Computed values

Calculations on CuTiTe2 (P3m1) with DFT (r2SCAN) yield a ΔE_f of -0.5 eV atom⁻¹.
Measurements on KBr (Fm-3m) find a formation enthalpy of -393.9 kJ/mol (compiled standard enthalpy). Calculations on KBr (Pm-3m) with DFT (r2SCAN) yield a ΔE_f of -1.9 eV atom⁻¹.
Calculations on C2F3KO3 (Cm, no. 8) with DFT (r2SCAN) yield a ΔE_f of -1.9 eV atom⁻¹.
Calculations on IrMg3 (P6_3/mmc, no. 194) with DFT (PBE) yield a ΔE_f of -0.3 eV atom⁻¹.
Calculations on Cs2FNO3 (Cm, no. 8) with DFT (r2SCAN) yield a ΔE_f of -1.5 eV atom⁻¹.
With r2SCAN+rVV10, we obtain for KNaTe3Zr (P2_1, no. 4) a ΔE_f of -1.1 eV atom⁻¹.
With DFT (r2SCAN), we obtain for Be2NiZn (Fm-3m, no. 225) a ΔE_f of -0.2 eV atom⁻¹.
Calculations on Br6Cs2NePd (Fm-3m, no. 225) with r2SCAN+rVV10 yield a ΔE_f of -1.1 eV atom⁻¹.
With DFT (r2SCAN), we obtain for C2PdRb2 (P-31m, no. 162) a ΔE_f of 0.0 eV atom⁻¹.
With DFT (r2SCAN), we obtain for O6Sc2W (Pbcn, no. 60) a ΔE_f of -3.2 eV atom⁻¹.
With DFT (r2SCAN), we obtain for SbSnTl2 (P4/nmm, no. 129) a ΔE_f of 0.1 eV atom⁻¹.
Calculations on thortveitite (Sc2Si2O7) (C2/m) with r2SCAN+rVV10 yield a ΔE_f of -3.5 eV atom⁻¹.
Calculations on DyPd2Sn (P6_3/mmc, no. 194) with DFT (r2SCAN) yield a ΔE_f of -0.9 eV atom⁻¹.
Calculations on AsNaNi (P4/nmm, no. 129) with DFT (PBEsol) yield a ΔE_f of -0.4 eV atom⁻¹.
Calculations on AlGa2Re (P4_2/mnm, no. 136) with DFT (r2SCAN) yield a ΔE_f of -0.1 eV atom⁻¹.
With r2SCAN+D4, we obtain for ClGaSe (P2_1/m, no. 11) a ΔE_f of -1.0 eV atom⁻¹.